Crystal & Space group & measured & Functional & Result \\
\hline
FeO(OH)·H₂O & P2₁/c, #14 & - & r2SCAN+U+rVV10 & calculated smallest direct band-gap energy E_g,dir 2.58 eV \\
MoTiO₄F₂ & Pc, #7 & - & HSE06 & calculated smallest direct band-gap energy E_g,dir 3.33 eV \\
perovskite NiKF₃ & - & band gap = 6.2 eV (cubic perovskite, approximate value), density = 3.986 g/cm³ (cubic perovskite, 298 K, X-ray density) & HSE06 & calculated smallest direct band-gap energy E_g,dir 6.19 eV; mass per unit volume 3.93 g/cm3 \\
Mg₆SbAs₃ & Ia3̄, #206 & - & r2SCANh & calculated smallest direct band-gap energy E_g,dir 1.87 eV; calculated SOC-corrected band gap 1.74 eV; mass per unit volume 3.28 g/cm3; energy relative to the most stable decomposition products 18 meV atom⁻¹ \\
Hf₂N₂Te & Cmc2₁, #36 & - & HSE06 & calculated smallest direct band-gap energy E_g,dir 2.50 eV; mass per unit volume 7.71 g/cm3; energy relative to the most stable decomposition products 205 meV atom⁻¹ \\
BaAlBO₃F₂ & P6̄2c, #190 & optical gap = 7.52 eV (UV absorption edge) & HSE06 & calculated smallest direct band-gap energy E_g,dir 8.40 eV \\
Na2AuAs & Cmcm & - & HSE06 & calculated smallest direct band-gap energy E_g,dir 0.82 eV \\
Li2Mo4O4(OH)N3 & C2/m & - & r2SCANh & calculated smallest direct band-gap energy E_g,dir 1.71 eV; mass per unit volume 6.01 g/cm3; energy relative to the most stable decomposition products 65 meV atom⁻¹ \\